Calculated properties

Task: estimate the PBEsol result for TiZrSr2O6 (Fm-3m) (remark: without LO-TO splitting).
Answer: highest-frequency Γ mode without LO–TO splitting 844 1/cm

Q: What does PBE give for Hf2Si3C5 (R3m) (remark: without LO-TO splitting)?
A: The highest-frequency Γ mode without LO–TO splitting is 842 1/cm.

Q: What does MACE-MPA-0 (machine-learned potential) give for LaAlTa2O8 (C2) (-1% biaxial strain in the (100) plane)?
A: The atomic volume is 13.3 Å³/atom.

Q: What does PBE+rVV10L give for CdI2-type vanadium(IV) telluride (+3% [0001] uniaxial strain, lateral dimensions fixed)?
A: The electronic DOS in a window of about ±0.2 eV centered on the Fermi energy is 0.676 states/eV per atom, the average band velocity magnitude at EF is 3.190 10⁵ m/s, the spin polarisation of the electronic states near the Fermi level is 4.17 % and the largest local magnetic moment (spin contribution) is 0.785 μ_B.

Q: What does r2SCAN give for rock-salt lithium fluoride (+1% [001] uniaxial strain)?
A: The total energy per atom referenced to zero strain is 0.017 meV per atom and the uniaxial stress (+ tensile, − compressive) is 1.152 GPa.

Task: estimate the MACE-MPA-0 (machine-learned potential) result for AlGa2PAs2 (P3m1) (-1.2% [0001] uniaxial strain).
Answer: total energy per atom referenced to zero strain 1.271 meV per atom and uniaxial stress (+ tensile, − compressive) -1.503 GPa

Task: estimate the GFN1-xTB (tight binding) result for Ge3Si (Cm) (shear strain of +4.5% between the [001] and [010] directions).
Answer: total energy per atom referenced to zero strain 6.627 meV per atom and shear stress τ 1.967 GPa

Task: estimate the PBE result for B2 AgLi (remark: without LO-TO splitting).
Answer: highest-frequency Γ mode without LO–TO splitting 315 1/cm

Q: What does PBEsol give for SnSi5Ge5C (Pm) (-2% [100] uniaxial strain)?
A: The lattice constant a is 6.525 angstrom, the lattice constant b is 3.845 angstrom, the c is 9.557 angstrom, the ρ_calc is 4.393 g/cm^3, the average nearest-neighbor distance ⟨dNN⟩ is 2.251 angstrom and the smallest first-neighbour distance of tin is 2.213 angstrom.

Q: What does CHGNet 0.3.0+D3(BJ) (machine-learned potential) give for NiMgKO6I (P312) ((0001) plane strained biaxially by +3.6%, remaining dimensions unchanged)?
A: The total energy per atom referenced to zero strain is 22.06 meV per atom and the average in-plane normal stress (+ tensile, − compressive) is 6.161 GPa.

Task: estimate the PBEsol result for magnesium thioaluminate (Pnma) (+1.5% (010) biaxial strain).
Answer: total energy per atom referenced to zero strain 3.710 meV per atom and average in-plane normal stress (+ tensile, − compressive) 2.104 GPa

Q: What does PET-OMAD-S (machine-learned potential) give for cesium cadmium tribromide (P63/mmc) (+1% [11-20] uniaxial strain)?
A: The atomic volume is 33.8 Å³/atom.
In the lab, unstrained CsCdBr3 (P63mc) shows a volume of 34.87 Å³/atom (293 K, diffraction).

Q: What does PBE0 give for MnRbCsCl4 (I4mm) (ferromagnetic order)?
A: The magnetic moment per atom is 0.71 μB/atom.

Q: What does PET-OMat-S (machine-learned potential) give for Al7CuRu8 (I4/mmm) (remark: without LO-TO splitting)?
A: The highest-frequency Γ mode without LO–TO splitting is 342 1/cm.

Q: What does AM05 give for V2GaO4 (Fd-3m) (+1% biaxial strain in the (110) plane)?
A: The electronic DOS in a window of about ±0.4 eV centered on the Fermi energy is 0.662 states/eV per atom.

Q: What does PBE give for Sr2TiMnO6 (P4/mmm) (+1.5% shear strain between [110] and [001]) (remark: not the ground state)?
A: The magnetic moment per atom is 0.30 μB/atom.

Q: What does PBEsol give for VCo2Li3O6 (C2/m) (-1% [010] uniaxial strain)?
A: The atomic volume is 8.1 Å³/atom.

Q: What does MACE-MPA-0 (machine-learned potential) give for strontium hafnium oxide (Cmcm)?
A: The energy relative to the P4/mbm phase is -8.60 meV per atom.

Q: What does rev-vdW-DF2 give for WVS2Se2 (P3m1) (+1.2% biaxial strain in the (0001) plane)?
A: The atomic volume is 19.2 Å³/atom.

Q: What does PET-MAD-S 1.6 (machine-learned potential) give for Cu2HN (R3m)?
A: The formation energy from the elements is 0.55 eV/atom.

Task: estimate the LDA result for ZnTe (R3m).
Answer: atomic volume 26.7 Å³/atom
Experimentally, ZnTe (F-43m) has a volume of 28.22 Å³/atom (diffraction).

Task: estimate the r2SCAN result for Nb2TaN3 (Immm) (at 2 GPa).
Answer: electronic DOS in a window of about ±0.2 eV centered on the Fermi energy 0.440 states/eV per atom

Task: estimate the RPBE result for Bi2Ag2Au (Cmce) ((100) plane strained biaxially by +2.4%, remaining dimensions unchanged) (remark: doubtful).
Answer: electronic DOS in a window of about ±0.2 eV centered on the Fermi energy 0.431 states/eV per atom

Task: estimate the WC result for Ru3Mn (Cmmm).
Answer: electronic DOS in a window of about ±0.2 eV centered on the Fermi energy 1.771 states/eV per atom, average band velocity magnitude at EF 2.773 10⁵ m/s, spin polarisation of the electronic states near the Fermi level 15.32 % and largest local magnetic moment (spin contribution) 2.893 μ_B

Task: estimate the PBE result for AlLi2Ti (Fm-3m).
Answer: atomic volume 14.9 Å³/atom

Task: estimate the LDA result for titanium orthosilicate (P2) (+1% (010) biaxial strain) (remark: doubtful).
Answer: directional harmonic mean hole mass ⟨1/mh*⟩⁻¹ 1.991 m₀

Q: What does PBEsol give for In3ScO6 (P-3m1) (+1.6% [11-20] uniaxial strain)?
A: The calculated direct gap Eg,dir is 1.128 eV.

Task: estimate the Stillinger-Weber (force field) result for a freestanding sheet of tungsten(IV) sulfide (under an in-plane biaxial strain of +0.5%).
Answer: total energy per atom referenced to zero strain 0.685 meV per atom and mean in-plane 2D stress (positive = tensile) 0.766 N/m

Q: What does PBE give for forsterite (dimagnesium silicate) (at 2.5 GPa)?
A: The directional harmonic mean hole mass ⟨1/mh*⟩⁻¹ is 2.167 m₀.

Task: estimate the r2SCAN result for Ti3TaSi4 (Pmmm) (+1.5% (001) biaxial strain).
Answer: lattice constant a 3.633 angstrom, lattice constant b 4.442 angstrom, c 7.442 angstrom, ρ_calc 6.040 g/cm^3, average nearest-neighbor distance ⟨dNN⟩ 2.594 angstrom and smallest first-neighbour distance of tantalum 2.623 angstrom

Task: estimate the PBEsol result for In2Ba3O6 (I4/mmm) (-2.4% (100) biaxial strain).
Answer: ρ_calc 6.578 g/cm^3, average nearest-neighbor distance ⟨dNN⟩ 2.231 angstrom, distance from Ba to its farthest first-shell neighbor 2.755 angstrom and εzz (z normal to the (100) plane) 2.593 %

Task: estimate the GFN1-xTB (tight binding) result for wurtzite indium mononitride ((0001) plane strained biaxially by -2.25%, remaining dimensions unchanged).
Answer: lowest zone-center optical phonon frequency (negative if imaginary) 66.18 1/cm